{"formula": "rhombohedral YSc2Ga2N5", "sg": "R-3m", "xc": "DFT (PBEsol)", "lowest optical phonon at the zone centre (negative if imaginary) [cm⁻¹]": 77.22, "mean electronic relative permittivity": 9.424, "long-wavelength refractive index (mean over directions)": 3.070}
{"formula": "Co6Pd", "sg": "C2/m", "case": "-3% biaxial strain in the (100) plane", "xc": "MEAM (force field)", "volume [Å³ per atom]": 11.4}
{"formula": "monoclinic In6Se7", "sg": "P21/m", "case": "under uniaxial strain of +2% in the [100] direction", "xc": "DFT (PBEsol)", "energy relative to the unstrained cell [meV/atom]": 1.596, "uniaxial stress, positive in tension [GPa]": 1.007}
{"formula": "simple cubic Bi", "sg": "Pm-3m", "experimental value": "Bi (R-3m): volume = 34.99 Å³/atom (4 K, diffraction)", "xc": "RPBE", "volume [Å³ per atom]": 35.9}
{"formula": "lithium fluoride", "case": "pressurized to 7.5 GPa", "experimental value": "LiF (Fm-3m) at ambient pressure: band gap = 13.7 eV (single crystal, direct)", "xc": "DFT (LDA)", "calculated smallest direct gap [eV]": 9.931}
{"formula": "hexagonal BiVC2", "sg": "P63mc", "case": "biaxially strained by -1.2% in the (0001) plane", "xc": "SevenNet-0+D3(BJ) (machine-learned potential)", "remark": "doubtful: it relaxed to a cell whose proportions differ from the given one's by over 8%; without LO-TO splitting", "highest zone-center phonon [cm⁻¹]": 829}
{"formula": "monoclinic Zr6TiGeO16", "sg": "C2", "case": "biaxially strained by -3.6% in the (001) plane", "xc": "DFT (r2SCAN)", "hole mass (harmonic mean over directions) [m_e]": 2.063, "mean in-plane stress, positive in tension [GPa]": -10.21}
{"formula": "rock-salt zirconium nitride", "sg": "Fm-3m", "xc": "DFT (PBE)", "density of states within about 0.2 eV of the Fermi level [states/eV per atom]": 0.342, "mean Fermi velocity [10⁵ m/s]": 9.986}
{"formula": "lithium niobate-type zinc metagermanate", "case": "biaxially strained by +1% in the (10-10) plane", "xc": "DFT (LDA)", "volume [Å³ per atom]": 9.4}
{"formula": "trigonal CuCrTe2", "sg": "P-3m1", "xc": "vdW-DF-cx", "density of states within about 0.2 eV of the Fermi level [states/eV per atom]": 0.309, "mean Fermi velocity [10⁵ m/s]": 4.166, "spin polarisation near the Fermi level [%]": 63.64, "largest spin moment on one atom [μB]": 3.081}
{"formula": "tetragonal Pd4Se", "sg": "P-421c", "case": "biaxially strained by +1% in the (001) plane", "xc": "PET-OMAD-S (machine-learned potential)", "volume [Å³ per atom]": 15.5}
{"formula": "monoclinic Sn2LiAg3H4", "sg": "C2", "xc": "PET-OMat-S (machine-learned potential)", "lowest optical phonon at the zone centre (negative if imaginary) [cm⁻¹]": -320.0}
{"formula": "Na2Si2O5", "sg": "I41/a", "xc": "PBE+D3(BJ)", "calculated band gap [eV]": 4.10}
{"formula": "defect chalcopyrite cadmium gallium telluride", "case": "biaxially strained by -2% in the (100) plane", "xc": "HSE06@PBE", "calculated smallest direct gap [eV]": 1.839}
{"formula": "tetragonal Fe3Co2Ni", "sg": "P4/mmm", "xc": "DFT (PBE)", "density [g/cm³]": 8.275, "mean distance to the nearest neighbour [Å]": 2.458, "lattice constant a [Å]": 2.739, "lattice constant c [Å]": 9.203, "mean distance from the Ni site to its 12 nearest neighbours [Å]": 2.588}
{"formula": "WNbTe4", "sg": "P-6m2", "xc": "DFT (LDA)", "remark": "doubtful: it includes the strain energy of another functional's geometry", "formation energy [eV per atom]": -0.22}
{"formula": "tetragonal SrFe2ZrO6", "sg": "P4/mmm", "xc": "DFT (PBE)", "volume [Å³ per atom]": 10.7}
{"formula": "rhombohedral ordered Sc0.5Ga0.5N", "sg": "R-3m", "case": "under uniaxial strain of -3% in the [11-20] direction", "xc": "SevenNet-l3i5 (machine-learned potential)", "volume [Å³ per atom]": 10.6}
{"formula": "rock-salt niobium monocarbide", "case": "at the lattice parameters of NbN", "xc": "DFT (LDA)", "density of states within about 0.2 eV of the Fermi level [states/eV per atom]": 0.338, "mean Fermi velocity [10⁵ m/s]": 8.570}
{"formula": "GeSi3", "sg": "R3m", "case": "-2% biaxial strain in the (0001) plane", "xc": "GW (G0W0 from PBE)", "calculated band gap [eV]": 0.83}
{"formula": "ordered WSe1.5Te0.5", "case": "ultrathin sheet, -3% in-plane uniaxial strain perpendicular to the shortest lattice vector", "xc": "HSE06@PBE", "remark": "doubtful", "electron affinity [eV]": 3.35}
{"formula": "tetragonal K3TaO8", "sg": "I-42m", "case": "+1.5% biaxial strain in (001), no Poisson relaxation", "xc": "WC", "calculated band gap [eV]": 3.13}
{"formula": "tetragonal ordered Hf0.5Ti0.5N", "sg": "P4/mmm", "xc": "DFT (LDA)", "formation energy [eV per atom]": -2.16}
{"formula": "orthorhombic Si4C3Ge", "sg": "Amm2", "xc": "DFT (r2SCAN)", "lattice constant a [Å]": 3.206, "lattice constant b [Å]": 6.661, "lattice constant c [Å]": 9.443, "density [g/cm³]": 3.639, "mean distance to the nearest neighbour [Å]": 1.957, "shortest distance from Ge to its first shell of neighbours [Å]": 2.215}
{"formula": "orthorhombic ZrNbSi4", "sg": "F222", "xc": "PET-OMat-S (machine-learned potential)", "formation energy [eV per atom]": -0.53}
{"formula": "tetragonal Fe3Co2", "sg": "I4/mmm", "xc": "PET-OMat-S (machine-learned potential)", "remark": "without LO-TO splitting", "highest zone-center phonon [cm⁻¹]": 284}
{"formula": "rhombohedral SnBiSbSe4", "sg": "R3m", "xc": "optB86b-vdW", "formation energy [eV per atom]": -0.38}
{"formula": "trigonal Al4B2N3P3", "sg": "P3m1", "xc": "rev-vdW-DF2", "volume [Å³ per atom]": 12.4}
{"formula": "rhombohedral Na3H6TaO7", "sg": "R3", "case": "biaxially strained by +2.4% in the (0001) plane", "xc": "DFT (PBE)", "lattice constant a [Å]": 8.960, "lattice constant c [Å]": 7.860, "density [g/cm³]": 3.354, "mean distance to the nearest neighbour [Å]": 1.466, "shortest distance from Na to its first shell of neighbours [Å]": 2.351, "longest distance from Na to its first shell of neighbours [Å]": 2.603}
{"formula": "SnBrI", "sg": "P3m1", "xc": "GW (G0W0 from LDA)", "calculated band gap [eV]": 2.80}
{"formula": "MnP-type NiSi", "sg": "Pnma", "case": "at 2 GPa", "experimental value": "NiSi (Pnma) at ambient pressure: volume = 12.09 Å³/atom (diffraction)", "xc": "PET-OMat-S (machine-learned potential)", "volume [Å³ per atom]": 12.0}
{"formula": "InTe", "sg": "P63/mmc", "case": "at 2 GPa", "experimental value": "InTe (I4/mcm): bulk modulus = 28.7 GPa (high-pressure diffraction)", "xc": "PET-OMat-S+D3(BJ) (machine-learned potential)", "bulk modulus [GPa]": 35}